DFT results

With r2SCAN meta-GGA, we obtain for Zr₂Hf₃N₄ [C2/m, monoclinic] (under biaxial strain of +2.4% in the (001) plane) a volume of 13.4 Å³/atom. With DFT (PBEsol), we obtain for Zn₂Ni₄Sc₃ [C2/m, monoclinic] a density of states within about 0.2 eV of the Fermi level of 0.571 states/eV per atom, a shear modulus (Hill average) of 41.56 GPa, a Young's modulus (Hill average) of 111.8 GPa, a Poisson's ratio (Hill average) of 0.344, a longitudinal speed of sound in a polycrystal of 5.217 km/s and a transverse speed of sound in a polycrystal of 2.541 km/s. Calculations on ordered Cs₂NaSb₀.₅P₀.₅ [P6̄m2, hexagonal] with HSE06 hybrid DFT yield an energy of formation of -0.33 eV/atom. Calculations on CuCd2GaS4 [I-42m] with GLLB-SC yield a hole mass (harmonic mean over directions) of 0.833 m_e. With DFT (PBEsol), we obtain for TiTa₂Si₃C₆ [P3m1, trigonal] (under biaxial strain of +1% in the (112̄0) plane) (remark: doubtful: the average over energy may be far from the value at the Fermi level itself, and can even change the other way) a density of states within about 0.4 eV of the Fermi level of 0.314 states/eV per atom. Calculations on CoCa₂O₃Br [P4/nmm, tetragonal] with rVV10 (remark: doubtful: the gap is so narrow that the bands may be crossed or inverted) yield a theoretical band gap of 0.10 eV. With PBEsol+DMFT, we obtain for GaAl₂Ru₁₂ [I4/m, tetragonal] a largest lasting moment of a d shell in the paramagnet of 0.195 μB, a largest instantaneous moment of a d shell of 1.578 μB and a mass enhancement of the quasiparticles of 1.262. With r2SCAN meta-GGA, we obtain for Si₃Ge₆C [R3m, rhombohedral] (uniaxial [0001] strain of +1%) a theoretical band gap of 0.00 eV. Calculations on Rh2Al2Si [P-3m1] with MACE-MPA-0 (machine-learned potential) (remark: without LO-TO splitting) yield a top optical phonon of 310 cm-1. With r2SCAN+D3(BJ), we obtain for Ge₂₀H₄₆N₂O₂Zn₂ [P1̄, triclinic] a theoretical smallest direct gap of 3.167 eV. Calculations on MoNb₄Ti [F4̄3m, cubic] with PET-OMat-S (machine-learned potential) (remark: without LO-TO splitting) yield a top optical phonon of 357 cm-1. Calculations on Ni₂Fe₃Pd₂ [R3m, rhombohedral] with SevenNet-0 (machine-learned potential) yield an elastic constant C44 of 25.68 GPa, a Poisson's ratio (Hill average) of 0.353, a longitudinal speed of sound in a polycrystal of 4.302 km/s, a transverse speed of sound in a polycrystal of 2.049 km/s and an elastic Debye temperature of 294.1 K. In the lab, IrCaSr2O6 (P21/c) shows an ordered moment of 1.33 μB (powder, for Ir, neutron diffraction). Calculations on double perovskite IrCaSr₂O₆ with OFR2 (remark: not the ground state; doubtful: differences from other cells or methods may come from unequal k-meshes, smearings or other settings) yield a largest spin moment on one atom of 1.480 μB. With r2SCAN+SOC, we obtain for RuCr₃V₂ [R3̄m, rhombohedral] (constrained to the Ta₂Cr₃Ru lattice) a density of states within about 0.2 eV of the Fermi level of 1.223 states/eV per atom, a largest spin moment on one atom of 1.326 μB and a largest orbital moment on one atom, in size of 0.038 μB. Calculations on ordered Hf₀.₅Ti₀.₅Ir₂Zn [I4̄m2, tetragonal] (under biaxial strain of -1.6% in the (001) plane) with r2SCAN meta-GGA yield a density of states within about 0.4 eV of the Fermi level of 0.342 states/eV per atom, an energy relative to the unstrained cell of 0.749 meV/atom and a mean in-plane stress, positive in tension of -0.873 GPa. Calculations on Cu₂ThSb₂ [P3̄m1, trigonal] with MACE-MPA-0 (machine-learned potential) (remark: without LO-TO splitting) yield a top optical phonon of 185 cm-1. Calculations on MoTa₄Se₁₀ [Cm, monoclinic] with rVV10 yield a theoretical band gap of 0.00 eV. Calculations on V₂TaSi₆ [C222, orthorhombic] with MACE-MPA-0 (machine-learned potential) yield an energy of formation of -0.47 eV/atom. With LAK, we obtain for Zn₇PbO₈ [P3m1, trigonal] a hole mass (harmonic mean over directions) of 2.709 m_e. With HSE06 hybrid DFT, we obtain for BaCo2Si [P63/mmc] a density of states within about 0.2 eV of the Fermi level of 0.281 states/eV per atom, a spin polarisation near the Fermi level of -10.15 % and a largest spin moment on one atom of 1.996 μB. Calculations on C₁₀H₆O₆ [C2/c, monoclinic] (under 3 GPa) with rVV10 (remark: without LO-TO splitting) yield a top optical phonon of 3256 cm-1. Calculations on Ir₃CoLa₂B₄C₂ [P4₂/mcm, tetragonal] with MACE-MPA-0 (machine-learned potential) yield a bulk modulus of 178 GPa. With DFT (PBEsol), we obtain for CsMg4PAs2 [P4/mmm] (remark: without LO-TO splitting) a top optical phonon of 318 cm-1. With DFT (PBEsol), we obtain for AlV₂ [Cmcm, orthorhombic] a density of 5.243 g/cm³, a mean distance to the nearest neighbour of 2.536 Å, a lattice constant a of 4.236 Å, a lattice constant b of 9.300 Å, a lattice constant c of 4.145 Å and a shortest distance from V to another atom of 2.516 Å.